Computed values

Q: What does DFT (PBE) give for the (100) surface of orthorhombic PtSi (Pnma) (5.7 Å film)?
A: The workfunction is 5.06 eV.
Experiment gives PtSi (Pnma) a work function of 4.97 eV.

Q: What does PW91 give for intermetallic TiNbGa₂ (#47)?
A: The density of states N(E) averaged over approximately EF ± 0.2 eV is 0.493 states/eV per atom and the Fermi-surface average of vF is 4.752 10⁵ m/s.

Task: estimate the DFT (PBE) result for α-GeTe (R3m) (remark: doubtful: it includes the strain energy of another functional's geometry).
Answer: formation energy -0.07 eV atom⁻¹
In experiments on it, the formation enthalpy is -49.6 kJ/mol (at 298 K).

Task: estimate the DFT (PBE) result for a (1 1 0) slab of α-iron (8.0 Å slab).
Answer: surface energy σ 2.45 J/m2
When Fe (δ, Im-3m) is measured, the mean surface energy is 2.08 J/m² (at the melting point).